1. NbMo2C2 (#166): HSE06 hybrid DFT formation enthalpy -0.30 eV/atom
2. TiNiGe (#187): DFT-LDA mean atomic volume 13.1 Å³ per atom
3. Sr3Ca3HfO8 (#12), uniaxial strain ∥ [001]: +2%: r2SCAN meta-GGA (remark: doubtful) hole effective mass m_h* harmonically averaged over directions 1.220 m_e
4. AgTeO3 (P21/m): DFT (PBEsol) (remark: doubtful) calculated lowest direct bandgap 1.228 eV
5. orthorhombic barium disilicide: SCAN+rVV10 calculated energy band gap 1.06 eV; vs experiment: band gap 1.3 eV
6. BiFeO3 (P4mm), -1.5% uniaxial strain along [100]: rev-vdW-DF2 (remark: doubtful) hole effective mass m_h* harmonically averaged over directions 1.847 m_e
7. Y2ZnHfO6 (C2/m): DFT (PBEsol) m_e* 0.57 m_e
8. Pb3Nb2O8 (#166): MACE-MPA-0 (machine-learned potential) formation enthalpy -2.03 eV/atom
9. ZnSnBi2 (#122): PET-OMAD-S (machine-learned potential) mean atomic volume 34.0 Å³ per atom
10. cubic perovskite lead hafnate: GW (G₀W₀@r2SCAN) calculated lowest direct bandgap 3.241 eV, median optical transition energy 6.978 eV; vs experiment: PbHfO3 (perovskite, Pbam): band gap 3.4 eV (optical measurement)
11. ScTa5 (#65), under 1 GPa pressure: optB88-vdW mean atomic volume 18.6 Å³ per atom
12. MgErNi4 (F-43m): DFT (PBEsol) theoretical density 8.690 g/cc, mean nearest-neighbor separation 2.561 Å, lattice parameter a 6.882 Å, average of the 16 shortest interatomic distances from the Er site 2.886 Å; vs experiment: a = 6.963 Å (powder X-ray diffraction)
13. C8H18N2O4 (C2/m), at 4 GPa: HSE06+D3(BJ) calculated energy band gap 6.62 eV
14. Mg2Hf2SbAs (#63), -1% (001) biaxial strain: r2SCAN+D3(BJ)-ATM mean atomic volume 20.9 Å³ per atom
15. Ir2Cu3Al3 (#156), +1.5% (0001) biaxial strain, out-of-plane dimension fixed: DFT (PBEsol) DOS near E_F (about ±0.2 eV) 0.321 states/eV per atom, E_strain 6.719 meV per atom
16. Ru4CoPtAl6 (#123), +0.5% (001) biaxial strain: DFT (PBEsol) DOS near E_F (about ±0.4 eV) 0.617 states/eV per atom, E_strain 0.663 meV per atom, average in-plane stress (tensile positive) 1.722 GPa
17. CuInSnTe4 (#82): GW (G₀W₀@r2SCAN) calculated energy band gap 1.05 eV
18. Ag2MgSiO4 (#82), under 4 GPa pressure: DFT (PBEsol) mean atomic volume 12.4 Å³ per atom
19. Sr3Cu2Sn2 (#71): PET-MAD-S 1.6 (machine-learned potential) compression modulus 38 GPa
20. WRh2Al (#123): SCAN DOS near E_F (about ±0.2 eV) 0.241 states/eV per atom, average Fermi velocity 7.420 10⁵ m/s
21. Sc6O (P-31m), -3.6% biaxial strain in the (0001) plane, other dimensions held: r2SCAN meta-GGA mean nearest-neighbor separation 2.211 Å, minimum first-shell distance around O 2.211 Å, longest O–neighbour distance in the first coordination sphere 2.211 Å
22. Rh2ZnPdBi8 (#65): r2SCAN+D3(BJ)-ATM DOS near E_F (about ±0.4 eV) 0.390 states/eV per atom, energy relative to the I4/mmm ordering 5.020 meV per atom
23. LaRuIrAsP (Imm2): HSE06 hybrid DFT calculated energy band gap 0.00 eV
24. C6H6N2O2Te (P-1), at 1 GPa: r2SCAN+D4+SOC m_e* 2.10 m_e
25. chromium(II) sulfide (CrS) (#194): vdW-DF2 (remark: not the ground state) formation enthalpy -0.54 eV/atom; vs experiment: CrS (phase not stated): formation enthalpy -155.64 kJ/mol, or -0.80657 eV/atom (298 K)
26. MgCdHg2Se4 (#156), -3% (0001) biaxial strain: DFT (PBEsol) mean atomic volume 27.2 Å³ per atom
27. Bi2FeScO6 (#123): PBEsol+SOC net magnetization 0.20 μ_B/atom
28. Mn2N (P63/mmc): HSE06 hybrid DFT (remark: without LO-TO splitting) maximum zone-center phonon frequency (no LO-TO splitting) 637 cm^-1
29. BiSbSe3 (Cm): DFT (PBEsol) (remark: doubtful) hole effective mass m_h* harmonically averaged over directions 0.293 m_e
30. CrAl3 (#139), uniaxial strain ∥ [001]: -2%: MACE-MPA-0 (machine-learned potential) (remark: not the ground state) mean atomic volume 14.4 Å³ per atom
31. fcc titanium: GFN1-xTB (tight binding) polycrystalline longitudinal sound velocity 7.333 km/s, shear sound speed (polycrystalline) 3.745 km/s, Debye temperature from elastic wave velocities 473.5 K; vs experiment: Ti (P63/mmc): transverse speed of sound 3125 m/s (298 K); Ti (hcp, P63/mmc): longitudinal speed of sound 6260 m/s, or 6.26 km/s, Debye temperature 420 K (determined near 4 K)
32. Bi2RuFeO6 (#123): DFT (PBEsol) mean atomic volume 11.8 Å³ per atom